Relaxed structures from a DFT study of In on La's site in La2O3 (P-3m1)

They can include metastable forms and reference structures, such as a clean host or a free molecule. Learned potentials proposed many of the starting structures, and made any amorphous part.

A periodic cell (InLa47O72, charge -2), relaxed in r2SCAN:
120
Lattice="-11.8058 -6.8161 0 0 -13.6322 0 -7.8705 0 12.2532" pbc="T T T"
O -3.895 -13.626 0.015
O -0.012 -6.851 0.017
O -7.894 -6.788 0.013
O -3.97 -6.787 0.006
O -1.974 -3.452 0.006
O -5.859 -3.391 0.006
In -11.806 -18.174 1.393
La -9.824 -14.825 1.539
La -5.869 -14.757 1.534
La -11.811 -11.394 1.535
La -7.869 -11.359 1.51
La -3.89 -11.321 1.538
La -1.978 -7.999 1.542
La -9.892 -7.936 1.537
La -5.927 -7.93 1.536
La -7.904 -4.511 1.54
La -3.936 -4.545 1.518
La -1.919 -1.123 1.542
O -11.804 -15.896 2.229
O -9.825 -12.516 2.173
O -5.89 -12.476 2.173
O -1.972 -12.499 2.227
O -7.891 -9.087 2.175
O -9.83 -5.685 2.226
O -5.915 -5.664 2.189
O -1.975 -5.699 2.188
O -3.913 -2.27 2.189
O -7.813 -15.876 2.253
O -11.806 -9.152 2.255
O -3.987 -9.054 2.255
O -13.787 -14.776 4.003
O -9.816 -14.776 4
O -5.863 -14.741 3.985
O -11.8 -11.408 3.987
O -7.869 -11.361 3.954
O -3.938 -11.34 3.999
O -13.758 -7.962 4.003
O -9.852 -7.966 3.999
O -5.945 -7.932 3.987
O -7.868 -4.528 4.001
O -3.934 -4.545 3.965
O -11.805 -18.176 4.322
La -13.779 -19.315 4.621
La -11.802 -15.896 4.623
La -13.783 -12.506 4.634
La -9.823 -12.509 4.627
La -5.897 -12.48 4.627
La -7.886 -9.094 4.629
La -9.83 -5.685 4.619
La -5.904 -5.666 4.636
La -3.92 -2.278 4.635
La -7.839 -15.892 4.667
La -11.807 -9.121 4.667
La -3.96 -9.07 4.668
O -7.847 -13.611 6.136
O -9.828 -10.253 6.136
O -13.785 -10.248 6.12
O -5.931 -10.218 6.136
O -3.947 -6.794 6.121
O -5.877 -3.408 6.12
O -13.864 -16.977 6.21
O -11.796 -13.63 6.166
O -11.811 -6.927 6.211
O -15.747 -6.809 6.165
O -7.871 -6.825 6.164
O -9.736 -3.359 6.21
La -13.77 -14.783 7.643
La -13.759 -7.942 7.64
La -11.804 -4.545 7.588
La -7.885 -4.538 7.643
La -15.737 -18.156 7.652
La -9.821 -14.78 7.652
La -15.739 -11.36 7.652
La -11.791 -11.399 7.663
La -7.87 -11.359 7.672
La -9.856 -7.959 7.651
La -5.94 -7.945 7.664
La -5.876 -1.106 7.663
O -15.767 -15.875 8.301
O -11.796 -15.923 8.277
O -13.781 -12.495 8.306
O -9.821 -12.502 8.333
O -5.904 -12.479 8.333
O -15.736 -9.096 8.303
O -11.817 -9.127 8.299
O -7.883 -9.097 8.332
O -13.76 -5.662 8.277
O -9.858 -5.677 8.279
O -5.896 -5.673 8.303
O -7.83 -2.263 8.301
O -15.74 -18.188 10.076
O -17.755 -14.753 10.088
O -9.848 -14.762 10.076
O -13.722 -14.75 10.077
O -15.74 -11.359 10.099
O -11.792 -11.408 10.088
O -7.87 -11.358 10.098
O -17.673 -7.916 10.088
O -13.812 -7.915 10.074
O -9.828 -7.943 10.075
O -7.88 -4.596 10.077
O -11.805 -4.543 10.062
La -11.789 -15.911 10.744
La -13.773 -5.661 10.744
La -9.853 -5.688 10.746
La -17.708 -19.294 10.813
La -15.735 -15.882 10.752
La -17.712 -12.499 10.757
La -13.766 -12.496 10.761
La -9.823 -12.505 10.812
La -15.742 -9.08 10.755
La -11.826 -9.093 10.75
La -7.886 -9.091 10.809
La -7.853 -2.287 10.751
O -17.348 -16.832 12.225
O -15.701 -13.623 12.249
O -17.719 -10.261 12.249
O -13.798 -10.192 12.248
O -10.197 -10.014 12.226
O -7.87 -0.416 12.227

A periodic cell (InLa23O36, charge +3, net moment 1 μB), relaxed in HSE06 with forces of up to 0.13 eV/Å left:
60
Lattice="7.8705 0 -6.1266 -3.9353 6.8161 -6.1266 3.9353 6.8161 6.1266" pbc="T T T"
O 3.941 9.455 -8.371
O 5.903 5.639 -8.254
O 1.922 5.738 -8.221
La 5.86 7.874 -7.656
La 3.862 4.579 -7.648
La 1.86 7.998 -7.542
O 7.78 0.137 -6.19
O -0.035 6.959 -6.172
O 3.996 7.035 -6.211
O 5.879 10.28 -6.205
O 6.26 3.255 -6.014
O 7.843 6.554 -5.963
In 7.843 1.992 -5.049
La 4.064 2.285 -4.604
La -1.994 5.663 -4.594
La 1.96 5.673 -4.586
La 5.922 5.8 -4.644
La -0.164 9.012 -4.562
La 3.906 9.117 -4.568
La 7.896 9.151 -4.631
La 5.934 12.622 -4.488
O 4.019 4.614 -4.067
O 0.001 4.577 -4.047
O 1.922 7.958 -3.958
O 5.905 8.018 -3.964
O 3.932 11.421 -3.995
O -2.228 7.942 -3.916
O 7.836 11.413 -3.931
O 6.109 1.228 -3.841
O 7.873 3.44 -3.27
O 0.027 2.259 -2.334
O 6.082 5.739 -2.264
O 9.732 5.67 -2.314
O 3.934 2.348 -2.187
O 2.029 5.645 -2.156
O 7.917 9.157 -2.202
O 1.89 12.496 -2.167
O -0.064 8.973 -2.142
O 3.916 9.097 -2.117
La 1.953 1.156 -1.584
La 4.11 4.623 -1.61
La 1.97 7.937 -1.551
La 9.886 7.959 -1.633
La 0.02 4.463 -1.5
La 5.971 8.06 -1.537
La -0.088 11.297 -1.542
La 3.871 11.389 -1.507
La 7.935 4.806 -1.073
O 5.964 3.457 -0.103
O 5.973 10.229 -0.067
O 8.035 6.937 -0.009
O 1.849 10.296 -0.031
O 1.606 3.237 0.148
O 3.924 6.657 0.063
La 2.047 5.72 1.427
La 3.99 9.102 1.449
La 5.817 5.678 1.592
O 1.984 7.962 2.038
O 5.983 7.959 2.099
O 3.89 4.45 2.161

A periodic cell (InLa23O36, charge +2), relaxed in HSE06 with forces of up to 0.49 eV/Å left:
60
Lattice="7.8705 0 -6.1266 -3.9353 6.8161 -6.1266 3.9353 6.8161 6.1266" pbc="T T T"
O 1.897 5.844 -8.451
O 3.834 9.013 -8.49
O 5.87 5.685 -8.302
La 3.873 4.578 -7.682
La 5.852 7.902 -7.607
La 1.978 7.947 -7.412
O 5.567 3.554 -6.174
O 3.889 6.874 -6.151
O 0.078 6.838 -6.095
O 7.772 6.821 -6.093
O 1.982 10.138 -6.134
O 5.74 10.246 -6.088
O 2.042 3.506 -6.031
O 7.097 0.903 -5.327
La 3.823 2.412 -4.715
La 5.806 12.379 -4.673
La -1.971 5.641 -4.565
La 5.882 5.639 -4.613
La 7.818 9.055 -4.593
In 8.345 2.446 -4.463
La 1.928 5.669 -4.494
La 0.034 9.067 -4.533
La 3.913 9.087 -4.515
O 7.892 4.435 -4.055
O 7.817 11.349 -4.014
O -0.03 4.547 -3.884
O 3.907 4.609 -3.852
O -1.94 7.94 -3.938
O 5.849 7.915 -3.921
O 3.859 11.36 -3.904
O 1.963 7.936 -3.845
O 4.056 2.226 -2.293
O 7.801 9.081 -2.184
O -0.044 2.273 -2.141
O 5.953 5.65 -2.124
O 9.789 5.674 -2.137
O -0.04 9.086 -2.105
O 3.936 9.118 -2.07
O 1.909 12.567 -2.112
O 1.938 5.627 -2.018
La 2.003 1.222 -1.555
La 7.855 4.44 -1.548
La 3.981 4.534 -1.495
La 5.866 7.933 -1.517
La 9.772 8.009 -1.469
La -0.014 11.323 -1.533
La 3.899 11.431 -1.493
La -0.072 4.523 -1.432
La 1.954 7.94 -1.437
O 3.944 6.768 0.041
O 1.965 10.286 0.01
O 0.03 13.607 -0.033
O 1.871 3.21 0.113
O 7.951 6.929 0.196
La 3.879 9.116 1.549
La 1.98 5.72 1.55
La 5.879 5.754 1.55
O 3.928 4.534 2.192
O 1.929 7.958 2.156
O 5.863 8.024 2.167

A periodic cell (InLa23O36, charge +1, net moment 1 μB), relaxed in HSE06:
60
Lattice="7.8705 0 -6.1266 -3.9353 6.8161 -6.1266 3.9353 6.8161 6.1266" pbc="T T T"
O 1.908 5.852 -8.409
O 3.857 9.042 -8.371
O 5.892 5.724 -8.345
La 3.902 4.576 -7.667
La 5.842 7.928 -7.618
La 2.001 7.964 -7.41
O 5.633 3.736 -6.231
O 2.079 3.487 -6.064
O 0.032 6.836 -6.085
O 7.812 6.802 -6.075
O 3.91 6.87 -6.127
O 1.971 10.178 -6.12
O 5.802 10.257 -6.117
O 6.475 1.216 -4.962
La 3.971 2.359 -4.685
La 5.877 12.459 -4.652
La -1.975 5.65 -4.587
La 5.899 5.661 -4.616
La 7.864 9.059 -4.577
In 8.152 2.393 -4.459
La 1.949 5.639 -4.507
La -0.015 9.049 -4.544
La 3.938 9.099 -4.515
O 7.872 4.436 -4.009
O -2.032 7.96 -3.969
O 7.831 11.343 -3.98
O -0.015 4.525 -3.913
O 3.926 4.558 -3.87
O 1.967 7.931 -3.883
O 5.883 7.952 -3.915
O 3.904 11.367 -3.91
O 4.07 2.226 -2.259
O -0.029 2.247 -2.157
O 5.926 5.66 -2.151
O 9.806 5.682 -2.166
O -0.035 9.048 -2.141
O 3.938 9.116 -2.079
O 7.874 9.062 -2.146
O 1.935 12.542 -2.149
O 1.956 5.626 -2.046
La 2.002 1.202 -1.544
La 3.995 4.543 -1.506
La 7.865 4.496 -1.511
La 1.968 7.932 -1.46
La 5.91 7.936 -1.498
La -0.011 11.31 -1.546
La 3.918 11.423 -1.511
La -0.079 4.517 -1.441
La 9.835 7.963 -1.424
O 0.038 13.442 -0.112
O 3.969 6.78 0.023
O 1.943 10.254 -0.003
O 1.791 3.206 0.097
O 7.829 6.793 0.068
La 1.959 5.688 1.543
La 5.901 5.73 1.531
La 3.923 9.087 1.539
O 1.967 7.939 2.14
O 3.918 4.513 2.161
O 5.938 8.023 2.155

A periodic cell (InLa23O36), relaxed in HSE06 with forces of up to 0.10 eV/Å left:
60
Lattice="7.8705 0 -6.1266 -3.9353 6.8161 -6.1266 3.9353 6.8161 6.1266" pbc="T T T"
O 1.947 5.742 -8.317
O 5.928 5.751 -8.35
O 3.937 9.088 -8.128
La 3.96 4.54 -7.64
La 5.915 7.934 -7.574
La 1.948 7.953 -7.573
O 5.745 3.541 -6.275
O 1.981 3.417 -6.139
O -0.019 6.849 -6.088
O 3.959 6.777 -6.106
O 7.853 6.78 -6.088
O 5.925 10.264 -6.105
La 3.956 2.282 -4.628
La 5.893 5.633 -4.615
La -1.985 5.69 -4.628
La 1.952 5.673 -4.593
La -0.032 9.119 -4.615
La 3.937 9.089 -4.606
La 7.885 9.075 -4.591
La 5.949 12.511 -4.613
In 7.872 2.271 -4.176
O 6.094 1.251 -4.056
O 7.876 4.321 -4.056
O -2.161 8.059 -4.058
O -0.021 4.535 -3.963
O 5.894 7.934 -3.977
O 1.96 7.968 -3.978
O 3.956 11.361 -3.976
O 3.923 4.532 -3.941
O 7.887 11.353 -3.941
O 3.986 2.216 -2.223
O 0.002 2.272 -2.16
O 1.943 5.704 -2.187
O 5.968 5.668 -2.192
O 9.767 5.665 -2.224
O -0.042 9.038 -2.193
O 3.936 9.089 -2.182
O 7.865 9.054 -2.185
O 2.002 12.507 -2.186
La 1.959 1.159 -1.484
La -0.013 4.524 -1.485
La 3.922 4.526 -1.514
La 5.904 7.944 -1.537
La 9.866 7.947 -1.485
La 1.962 7.955 -1.538
La -0.007 11.381 -1.512
La 3.943 11.364 -1.536
La 7.882 4.562 -1.448
O 2.162 3.48 -0.148
O -0.033 13.428 -0.149
O 5.859 3.408 0.018
O 3.941 6.801 -0.014
O 7.911 6.817 0.037
O 1.954 10.227 -0.013
La 1.968 5.657 1.497
La 5.908 5.699 1.534
La 3.937 9.086 1.513
O 3.935 4.559 2.186
O 1.987 7.934 2.165
O 5.91 7.974 2.166

A periodic cell (InLa23O36, charge -1, net moment 1 μB), relaxed in HSE06:
60
Lattice="7.8705 0 -6.1266 -3.9353 6.8161 -6.1266 3.9353 6.8161 6.1266" pbc="T T T"
O 1.941 5.712 -8.328
O 5.927 5.713 -8.324
O 3.936 9.088 -8.249
La 1.968 7.954 -7.655
La 5.902 7.95 -7.655
La 3.94 4.535 -7.648
O 5.629 3.564 -6.24
O -0.027 6.818 -6.113
O 3.921 6.804 -6.134
O 5.92 10.217 -6.133
La 3.955 2.284 -4.619
La 5.887 5.638 -4.631
La -1.987 5.69 -4.619
La 1.938 5.687 -4.611
La -0.027 9.122 -4.631
La 3.936 9.088 -4.639
La 7.88 9.058 -4.61
La 5.947 12.501 -4.632
In 7.872 2.271 -4.41
O 5.982 1.178 -4.005
O -0.017 4.531 -3.951
O 7.87 4.454 -4.003
O 5.893 7.935 -3.993
O -2.043 7.997 -4.004
O 1.959 7.968 -3.993
O 3.954 11.359 -3.993
O 3.902 4.551 -3.945
O 7.881 11.327 -3.945
O 3.953 2.236 -2.198
O 0 2.271 -2.16
O 1.928 5.707 -2.198
O 5.944 5.688 -2.199
O 9.8 5.682 -2.197
O -0.014 9.049 -2.201
O 7.867 9.041 -2.197
O 3.935 9.089 -2.214
O 2.01 12.518 -2.199
La 1.955 1.148 -1.474
La -0.003 4.527 -1.474
La 3.925 4.545 -1.521
La 7.872 4.543 -1.527
La 5.899 7.949 -1.542
La 1.967 7.957 -1.543
La 9.854 7.956 -1.475
La 0.007 11.367 -1.521
La 3.94 11.359 -1.543
O 2.24 3.567 -0.114
O 0.005 13.315 -0.114
O 5.9 3.426 -0.009
O 0.014 6.79 0.014
O 3.952 6.842 -0.032
O 7.886 6.84 0.013
O 1.981 10.196 -0.032
O 5.873 10.227 -0.032
La 1.969 5.657 1.508
La 5.924 5.703 1.516
La 3.935 9.087 1.514
O 3.959 4.568 2.181
O 1.986 7.942 2.176
O 5.902 7.973 2.175

A periodic cell (InLa23O36, charge -2), relaxed in HSE06:
60
Lattice="7.8705 0 -6.1266 -3.9353 6.8161 -6.1266 3.9353 6.8161 6.1266" pbc="T T T"
O 1.928 5.675 -8.332
O 5.945 5.692 -8.289
La 1.933 7.919 -7.66
La 5.95 7.937 -7.661
La 3.93 4.53 -7.631
O 3.937 9.088 -7.585
O 5.532 3.534 -6.195
O 3.89 6.58 -6.056
O -0.049 6.823 -6.147
O 6.131 10.303 -6.057
In 7.869 2.271 -4.878
La 3.936 9.088 -4.771
La 3.98 2.252 -4.598
La 5.854 5.609 -4.634
La -1.971 5.727 -4.598
La 1.968 5.681 -4.637
La 7.87 9.088 -4.637
La -0.036 9.164 -4.635
La 5.99 12.487 -4.636
O 5.872 7.939 -4.07
O 1.973 7.986 -4.071
O 3.961 11.339 -4.071
O -0.009 4.535 -3.963
O 5.96 1.151 -3.907
O 3.889 4.505 -3.907
O 7.857 4.488 -3.905
O -2.006 7.99 -3.906
O 7.928 11.338 -3.905
O 3.936 9.089 -2.281
O 3.925 2.23 -2.162
O 0 2.271 -2.216
O 1.927 5.729 -2.231
O 5.918 5.718 -2.204
O 9.808 5.709 -2.163
O 7.849 9.03 -2.23
O 0.025 9.056 -2.205
O 2.029 12.509 -2.23
La 1.996 7.966 -1.578
La 5.877 7.969 -1.576
La 3.934 11.33 -1.577
La 1.953 1.116 -1.512
La 0.027 4.54 -1.513
La 3.926 4.556 -1.504
La 7.859 4.591 -1.533
La 9.828 7.976 -1.514
La 0.017 11.361 -1.505
O 2.263 3.665 -0.071
O 3.951 6.887 -0.065
O 2.022 10.174 -0.065
O 5.833 10.203 -0.065
O 0.074 13.243 -0.066
O 0.02 6.768 -0.021
O 7.902 6.857 -0.021
O 5.723 3.566 0.068
La 1.928 5.652 1.529
La 5.903 5.68 1.49
La 3.935 9.087 1.486
O 3.925 4.603 2.22
O 1.979 7.946 2.163
O 5.902 7.965 2.163

A periodic cell (InLa23O36, charge +1, net moment 1 μB), relaxed in HSE06:
60
Lattice="7.8705 0 -6.1266 -3.9353 6.8161 -6.1266 3.9353 6.8161 6.1266" pbc="T T T"
O 1.908 5.838 -8.372
O 5.923 5.755 -8.368
O 3.82 9.03 -8.256
La 3.921 4.574 -7.66
La 5.849 7.925 -7.584
La 1.958 7.935 -7.334
O 5.667 3.725 -6.263
O 2.03 3.48 -6.103
O 3.953 6.823 -6.119
O 7.833 6.793 -6.077
O -0.004 6.851 -6.078
O 1.944 10.219 -6.098
O 5.813 10.26 -6.106
O 6.313 1.181 -4.874
La 3.974 2.327 -4.698
La 5.9 5.646 -4.627
La -1.96 5.665 -4.599
La -0.05 9.101 -4.57
La 7.884 9.055 -4.57
La 5.855 12.438 -4.616
La 1.958 5.633 -4.522
La 3.936 9.095 -4.519
In 7.932 2.286 -4.259
O 7.918 4.34 -4.093
O -2.129 8.028 -4.027
O 7.846 11.354 -3.982
O -0.021 4.52 -3.926
O 3.924 4.529 -3.912
O 1.956 7.948 -3.946
O 5.894 7.952 -3.934
O 3.897 11.36 -3.887
O 4.139 2.17 -2.327
O 5.964 5.659 -2.205
O 9.797 5.683 -2.162
O -0.002 2.268 -2.12
O 1.948 5.677 -2.123
O -0.058 9.042 -2.141
O 3.931 9.09 -2.101
O 7.878 9.053 -2.143
O 1.931 12.544 -2.1
La 2.054 1.234 -1.533
La -0.046 4.534 -1.456
La 3.965 4.502 -1.508
La 7.857 4.535 -1.472
La 1.956 7.935 -1.494
La 5.91 7.916 -1.51
La -0.02 11.297 -1.523
La 3.919 11.395 -1.489
La 9.847 7.97 -1.436
O 2.249 3.37 -0.159
O 0.054 13.486 -0.115
O 7.795 6.738 0.044
O 3.961 6.767 0.044
O 1.946 10.236 -0.001
La 1.995 5.679 1.526
La 3.932 9.079 1.542
La 5.887 5.725 1.556
O 3.928 4.535 2.23
O 1.984 7.935 2.171
O 5.939 8.024 2.166

A periodic cell (InLa23O36, charge +4), relaxed in HSE06 with forces of up to 0.19 eV/Å left:
60
Lattice="7.8705 0 -6.1266 -3.9353 6.8161 -6.1266 3.9353 6.8161 6.1266" pbc="T T T"
O 5.896 5.61 -8.244
O 1.896 5.738 -8.214
La 3.836 4.584 -7.649
La 5.84 7.857 -7.637
La 1.851 7.999 -7.496
O 5.79 10.204 -6.279
O 7.766 0.113 -6.196
O -0.059 6.965 -6.167
O 3.956 7.055 -6.237
O 7.857 6.546 -5.971
O 6.301 3.259 -5.928
In 7.86 1.949 -5.069
La 4.059 2.298 -4.589
La -2.006 5.62 -4.591
La 1.963 5.673 -4.582
La 5.953 5.786 -4.62
La 3.905 9.105 -4.574
La 7.912 9.125 -4.621
La -0.196 8.988 -4.541
La 5.934 12.655 -4.454
O 4.029 4.63 -4.063
O 0.003 4.57 -4.041
O 1.906 7.96 -3.96
O 5.911 8.014 -3.963
O 3.933 11.431 -4.028
O -2.281 7.929 -3.894
O 7.798 11.394 -3.946
O 6.167 1.252 -3.794
O 7.936 3.586 -3.398
O 7.89 2.779 -2.43
O 0.025 2.255 -2.315
O 9.714 5.65 -2.32
O 3.931 2.361 -2.185
O 2.031 5.631 -2.151
O 6.106 5.737 -2.247
O 7.932 9.159 -2.195
O 1.873 12.492 -2.173
O -0.08 8.959 -2.132
O 3.912 9.101 -2.113
La 1.967 1.148 -1.585
La 4.119 4.634 -1.611
La 1.966 7.926 -1.555
La 9.886 7.942 -1.644
La 0.024 4.47 -1.511
La 5.965 8.073 -1.535
La -0.083 11.279 -1.545
La 3.853 11.386 -1.519
La 7.927 4.854 -0.995
O 6.033 3.438 -0.151
O 5.98 10.219 -0.056
O 8.069 6.975 0.021
O 1.833 10.31 -0.017
O 3.946 6.653 0.059
O 1.617 3.208 0.179
La 2.058 5.705 1.41
La 3.998 9.1 1.457
La 5.802 5.692 1.603
O 1.996 7.946 2.04
O 5.986 7.96 2.113
O 3.901 4.433 2.16

A periodic cell (InLa23O36, charge +4, net moment 2 μB), relaxed in HSE06 with forces of up to 0.31 eV/Å left:
60
Lattice="7.8705 0 -6.1266 -3.9353 6.8161 -6.1266 3.9353 6.8161 6.1266" pbc="T T T"
O 5.898 5.599 -8.235
O 1.895 5.73 -8.183
La 3.851 4.566 -7.63
La 5.858 7.855 -7.604
La 1.839 7.986 -7.449
O 5.78 10.143 -6.312
O 2.059 3.387 -6.165
O -0.093 6.954 -6.165
O 3.976 7.049 -6.212
O 6.25 3.165 -6.026
O 7.828 6.578 -5.981
In 7.829 1.893 -5.133
La 4.087 2.295 -4.586
La -2.004 5.631 -4.577
La 1.976 5.658 -4.558
La 5.949 5.821 -4.607
La 3.901 9.102 -4.561
La 7.907 9.139 -4.629
La -0.235 8.975 -4.531
La 5.959 12.683 -4.41
O 3.946 11.442 -4.071
O 0.009 4.569 -4.035
O 4.055 4.631 -4.043
O 1.897 7.947 -3.971
O -2.313 7.94 -3.856
O 5.9 8.013 -3.949
O 7.805 11.397 -3.928
O 6.213 1.282 -3.745
O 7.897 3.76 -3.486
O 7.86 2.933 -2.6
O 0.035 2.24 -2.323
O 9.7 5.631 -2.321
O 3.945 2.358 -2.161
O 6.147 5.728 -2.232
O 7.914 9.151 -2.216
O 1.871 12.475 -2.186
O 2.046 5.622 -2.129
O -0.078 8.954 -2.147
O 3.903 9.105 -2.104
La 9.869 7.95 -1.653
La 1.98 1.139 -1.601
La 4.153 4.629 -1.601
La 1.953 7.925 -1.558
La 0.014 4.452 -1.511
La 5.964 8.077 -1.524
La -0.102 11.274 -1.547
La 3.843 11.383 -1.504
La 7.966 4.885 -0.9
O 6.1 3.404 -0.188
O 11.69 6.859 -0.076
O 8.11 7.008 0.045
O 1.832 10.316 -0.022
O 3.957 6.662 0.072
O 1.559 3.17 0.196
La 2.057 5.726 1.406
La 4.01 9.098 1.459
La 5.795 5.694 1.608
O 1.992 7.951 2.024
O 3.885 4.425 2.135
O 6.004 7.954 2.11

A periodic cell (InLa23O36, charge +4), relaxed in DD-RSH-CAM with forces of up to 0.11 eV/Å left:
60
Lattice="7.8705 0 -6.1266 -3.9353 6.8161 -6.1266 3.9353 6.8161 6.1266" pbc="T T T"
O 5.893 5.599 -8.23
O 1.895 5.731 -8.191
La 3.84 4.564 -7.639
La 5.854 7.841 -7.617
La 1.83 7.987 -7.463
O 5.777 10.188 -6.308
O 2.059 3.392 -6.177
O -0.081 6.975 -6.171
O 3.972 7.068 -6.221
O 6.276 3.186 -5.987
O 7.84 6.526 -5.974
In 7.837 1.905 -5.11
La 4.084 2.293 -4.583
La -2.005 5.619 -4.577
La 1.97 5.658 -4.555
La 5.943 5.821 -4.617
La 3.901 9.116 -4.575
La 7.915 9.146 -4.62
La -0.242 8.974 -4.525
La 5.954 12.681 -4.416
O 4.047 4.628 -4.057
O 0.007 4.571 -4.034
O 1.897 7.953 -3.971
O 5.905 8.024 -3.966
O 3.936 11.451 -4.049
O -2.309 7.93 -3.856
O 7.802 11.399 -3.924
O 6.203 1.271 -3.751
O 7.935 3.645 -3.422
O 7.904 2.859 -2.516
O 0.033 2.245 -2.324
O 9.692 5.641 -2.337
O 6.132 5.738 -2.251
O 3.94 2.359 -2.175
O 7.926 9.151 -2.214
O 1.869 12.486 -2.184
O 2.038 5.626 -2.14
O -0.08 8.949 -2.133
O 3.901 9.109 -2.113
La 9.885 7.947 -1.66
La 1.972 1.146 -1.6
La 4.141 4.631 -1.618
La 1.964 7.919 -1.577
La 0.015 4.448 -1.499
La 5.964 8.089 -1.543
La -0.102 11.275 -1.549
La 3.841 11.39 -1.518
La 7.95 4.892 -0.925
O 6.092 3.417 -0.191
O 11.683 6.893 -0.067
O 8.111 7.001 0.039
O 1.811 10.339 -0.012
O 3.959 6.646 0.061
O 1.57 3.162 0.187
La 2.058 5.736 1.401
La 4.02 9.106 1.464
La 5.788 5.693 1.614
O 1.999 7.962 2.02
O 3.883 4.421 2.146
O 5.998 7.951 2.113

A periodic cell (InLa23O36, charge +4, net moment 2 μB), relaxed in DD-RSH-CAM with forces of up to 0.14 eV/Å left:
60
Lattice="7.8705 0 -6.1266 -3.9353 6.8161 -6.1266 3.9353 6.8161 6.1266" pbc="T T T"
O 5.903 5.584 -8.218
O 1.892 5.725 -8.172
La 3.846 4.555 -7.63
La 5.868 7.837 -7.599
La 1.826 7.979 -7.442
O 5.774 10.166 -6.319
O -0.091 6.964 -6.167
O 3.993 7.052 -6.194
O 6.262 3.099 -6.04
O 7.83 6.55 -5.965
In 7.83 1.853 -5.138
La 4.105 2.295 -4.584
La -2.014 5.619 -4.565
La 5.924 5.872 -4.615
La 3.889 9.121 -4.579
La 7.91 9.153 -4.619
La 1.966 5.644 -4.543
La -0.248 8.971 -4.522
La 5.961 12.678 -4.398
O 3.941 11.451 -4.062
O 0.004 4.566 -4.022
O 4.055 4.631 -4.046
O 1.896 7.939 -3.973
O 5.891 8.044 -3.947
O 7.804 11.394 -3.908
O -2.319 7.933 -3.84
O 6.222 1.269 -3.738
O 7.895 3.767 -3.511
O 7.872 2.972 -2.637
O 0.042 2.231 -2.339
O 9.696 5.644 -2.334
O 3.951 2.359 -2.165
O 6.143 5.745 -2.24
O 7.909 9.146 -2.215
O 1.868 12.481 -2.193
O 2.047 5.619 -2.123
O -0.075 8.949 -2.138
O 3.895 9.114 -2.11
La 9.874 7.962 -1.66
La 1.983 1.148 -1.603
La 4.163 4.63 -1.614
La 1.96 7.925 -1.576
La -0.109 11.284 -1.552
La 0.019 4.426 -1.488
La 5.955 8.091 -1.529
La 3.831 11.388 -1.507
La 7.971 4.91 -0.888
O 6.119 3.412 -0.206
O 11.677 6.837 -0.069
O 8.128 7.01 0.05
O 5.998 10.198 -0.043
O 1.811 10.345 -0.007
O 3.957 6.66 0.079
O 1.555 3.103 0.179
La 2.068 5.75 1.402
La 4.022 9.102 1.458
La 5.796 5.696 1.613
O 1.996 7.963 2.012
O 3.882 4.423 2.13
O 6.012 7.955 2.108

A periodic cell (InLa23O36, charge +3, net moment 1 μB), relaxed in DD-RSH-CAM:
60
Lattice="7.8705 0 -6.1266 -3.9353 6.8161 -6.1266 3.9353 6.8161 6.1266" pbc="T T T"
O 3.942 9.443 -8.359
O 5.905 5.635 -8.245
O 1.918 5.737 -8.217
La 3.854 4.58 -7.652
La 5.853 7.868 -7.665
La 1.859 7.997 -7.542
O 7.777 0.148 -6.186
O -0.032 6.963 -6.175
O 4.01 7.041 -6.196
O 5.88 10.311 -6.204
O 6.272 3.226 -6.019
O 7.843 6.533 -5.957
In 7.837 1.982 -5.041
La 5.91 5.829 -4.651
La 4.066 2.283 -4.605
La -1.995 5.653 -4.585
La 1.957 5.672 -4.568
La -0.179 9.011 -4.565
La 3.902 9.127 -4.572
La 7.903 9.163 -4.629
La 5.935 12.624 -4.481
O 4.019 4.614 -4.068
O 0.003 4.577 -4.044
O 1.919 7.962 -3.961
O 5.905 8.038 -3.968
O 3.928 11.426 -3.992
O -2.235 7.932 -3.91
O 7.835 11.416 -3.924
O 6.106 1.227 -3.837
O 7.873 3.405 -3.252
O 0.032 2.253 -2.333
O 6.081 5.747 -2.278
O 9.738 5.672 -2.327
O 3.943 2.352 -2.192
O 2.033 5.643 -2.151
O 7.917 9.161 -2.205
O 1.888 12.5 -2.169
O -0.068 8.965 -2.145
O 3.911 9.096 -2.123
La 1.965 1.158 -1.589
La 4.119 4.625 -1.611
La 1.969 7.937 -1.566
La 9.882 7.959 -1.634
La 0.022 4.456 -1.495
La 5.975 8.069 -1.547
La -0.084 11.29 -1.543
La 3.865 11.388 -1.519
La 7.939 4.814 -1.088
O 5.978 3.473 -0.107
O 5.967 10.23 -0.073
O 8.04 6.925 -0.012
O 1.845 10.301 -0.03
O 3.923 6.657 0.067
O 1.581 3.203 0.153
La 2.055 5.73 1.416
La 3.999 9.106 1.462
La 5.811 5.68 1.596
O 1.99 7.968 2.034
O 5.986 7.959 2.098
O 3.89 4.445 2.164
